Computed values

formula  symmetry  system  method  result  observed
NbSi  F4̄3m, #216  -  GGA-PBEsol  ΔEf 0.98 eV atom⁻¹  -
rhombohedral BaBiO₃  -  -3% uniaxial strain along [0001]  SCAN+rVV10  volume 16.2 Å³/atom  unstrained BaBiO3 (R-3): volume 16.58 Å³/atom (diffraction)
Nb₅Si₃  I4/mcm, #140  -  MACE-MPA-0 (machine-learned potential)  volume 16.1 Å³/atom  volume 15.91 Å³/atom (diffraction)
CoNi₃Mn₂  P3m1, #156  -  MACE-MPA-0 (machine-learned potential)  volume 11.1 Å³/atom  -